crystal & space group & case & theory & remark & result & observed \\
\hline
Ti$_{2}$SnPtS$_{8}$ & P3m1, no. 156 & - & r2SCAN+rVV10 & - & V/N 20.3 Å3/atom & - \\
TiSi2-type RuAl$_{2}$ & - & (001) in-plane biaxial strain of +2% & HSE06 hybrid DFT & - & calculated band gap 0.69 eV & unstrained RuAl2 (Fddd): band gap = 0.3 eV (polycrystal, 95% dense, Arrhenius fit of resistivity above 500 K) \\
LiNbRuGe & F$\bar{4}$3m, no. 216 & - & r2SCANh & - & calculated band gap 1.07 eV & - \\
BiZnPTe & R$\bar{3}$m, no. 166 & under biaxial strain of +1% in the (0001) plane, other dimensions fixed & r2SCAN+D3(BJ) & - & ΔE vs. the undeformed cell 1.796 meV per atom; direction-averaged in-plane stress σ$_{ip}$ (positive for tension) 1.143 GPa & - \\
Hf$_{6}$IrCo & I4/mmm, no. 139 & - & r2SCAN meta-GGA & - & V/N 19.1 Å3/atom & - \\
K2BaPtO4 & I-4m2, no. 119 & -1% biaxial strain parallel to (001) & DFT (PBEsol) & - & V/N 16.8 Å3/atom & - \\
VPt$_{2}$SSe$_{5}$ & P3m1, no. 156 & - & rev-vdW-DF2 & - & DOS within ~0.2 eV of E$_{F}$ 0.436 states/eV per atom; spin polarisation of the electronic states near the Fermi level 65.64 %; maximum atom-resolved spin moment 1.469 Bohr magnetons & - \\
RbKOsO$_{2}$F$_{4}$ & Cm, no. 8 & pressurized to 4 GPa & HSE06 hybrid DFT & - & V/N 14.7 Å3/atom & - \\
Bi$_{2}$RuFeO$_{6}$ & C2/m, no. 12 & - & MACE-MPA-0 (machine-learned potential) & - & compression modulus 106 GPa & - \\
CdPbAs$_{2}$ & I$\bar{4}$2d, no. 122 & - & optB88-vdW & - & softest optical mode frequency at q = 0 (negative if unstable) 30.84 cm-1 & - \\
HfPdRuGa & F-43m & on the lattice of HfPdNiGa & optB88-vdW & - & DOS within ~0.2 eV of E$_{F}$ 0.636 states/eV per atom; average electron speed at the Fermi level 4.177 10⁵ m/s & - \\
SO$_{2}$ (sulphur dioxide) & Aea2, no. 41 & uniaxial [100] strain of +0.8% & B1WC & - & lowest photon energy hν with α ≥ 10 μm⁻¹ 5.203 eV; reflectivity at 589 nm 6.218 %; real refractive index (589 nm) 1.664; imaginary part of the refractive index at 589 nm 0.000; real refractive index (193 nm) 2.239; imaginary part of the refractive index at 193 nm 0.543 & SO2 (Aea2): refractive index = 1.48 (film, at 670 nm, 85 K, two-angle laser interferometry) \\
BiS2 & C2/m & - & r2SCAN+D3(BJ) & - & calculated band gap 1.30 eV & BiS2 (monoclinic high-pressure phase, C2/m): band gap = 1.1 eV (powder, UV-Vis-NIR spectroscopy) \\
Cu$_{7}$Pd$_{2}$ & P$\bar{3}$1m, no. 162 & - & r2SCAN meta-GGA & - & V/N 12.4 Å3/atom & - \\
La$_{3}$Au$_{3}$AsP$_{2}$H$_{3}$ & R3, no. 146 & - & r2SCAN meta-GGA & - & enthalpy of formation -0.93 eV/atom & - \\
L21 TiCu$_{2}$Al & - & (111) in-plane biaxial strain of -1.2% & DFT (PBEsol) & - & DOS within ~0.2 eV of E$_{F}$ 0.416 states/eV per atom; average electron speed at the Fermi level 5.035 10⁵ m/s; ΔE vs. the undeformed cell 4.479 meV per atom; direction-averaged in-plane stress σ$_{ip}$ (positive for tension) -4.151 GPa & - \\
ScGaN2 & P3m1 & at 3 GPa & HSE06 hybrid DFT & - & calculated band gap 3.48 eV & - \\
AuGa$_{3}$As$_{2}$Se$_{2}$ & P$\bar{4}$m2, no. 115 & - & HSE06 hybrid DFT & - & calculated band gap 0.36 eV & - \\
LaCuAg$_{3}$Si$_{2}$ & Amm2, no. 38 & - & PET-OMat-S (machine-learned potential) & without LO-TO splitting & highest-frequency Γ mode without LO–TO splitting 378 cm-1 & - \\
C$_{4}$H$_{4}$N$_{8}$O$_{2}$ & P2$_{1}$/c, no. 14 & uniaxial [001] strain of +2.4% & HSE06+D3 & - & calculated band gap 3.54 eV & - \\
ZrIr2Co & P4/mmm & -2.4% biaxial strain in the (100) plane & DFT-LDA & - & average electron speed at the Fermi level 3.937 10⁵ m/s; ΔE vs. the undeformed cell 23.09 meV per atom; direction-averaged in-plane stress σ$_{ip}$ (positive for tension) -11.53 GPa & - \\
CdSn3S3Te & R3m & - & N12 & - & calculated band gap 1.15 eV & - \\
Ca2MnCl6 & R-3 & - & BEEF-vdW & - & enthalpy of formation -2.15 eV/atom & - \\
Hf$_{5}$WCo$_{4}$ & P4/mmm, no. 123 & - & PET-OMat-S (machine-learned potential) & - & compression modulus 153 GPa & - \\
TaNb$_{2}$SiC$_{4}$ & P3m1, no. 156 & 10% unlike-species pairs, P3m1 ordering & DFT (PBEsol) & - & DOS within ~0.4 eV of E$_{F}$ 0.419 states/eV per atom; energy difference ΔE with respect to the P3m1 arrangement having 40% dissimilar-atom pairs 0.251 meV per atom & - \\
Hf$_{2}$Ti$_{4}$PdSb & Pm, no. 6 & - & PET-OMat-S (machine-learned potential) & - & V/N 18.3 Å3/atom & - \\
Sc$_{5}$HfMn$_{4}$ & P4/mmm, no. 123 & - & HSE06 hybrid DFT & - & V/N 21.4 Å3/atom & - \\
TaTi$_{3}$Bi$_{2}$P$_{2}$ & P3m1, no. 156 & - & HSE06 hybrid DFT & doubtful: it includes the strain energy of another functional's geometry & enthalpy of formation -0.72 eV/atom & - \\
VZnBi & I4/mmm, no. 139 & - & DFT-LDA & doubtful: it includes the strain energy of another functional's geometry & enthalpy of formation 0.10 eV/atom & - \\
Rh$_{3}$Cd$_{2}$In & P4/mmm, no. 123 & - & SevenNet-0 (machine-learned potential) & - & enthalpy of formation -0.24 eV/atom & - \\
Lu$_{8}$O$_{8}$H$_{7}$F & R3m, no. 160 & pressurized to 20 GPa & r2SCAN+SOC & - & V/N 10.4 Å3/atom & - \\
PdCo$_{2}$PtGe$_{2}$ & P3m1, no. 156 & - & PET-OMat-S (machine-learned potential) & - & compression modulus 135 GPa & - \\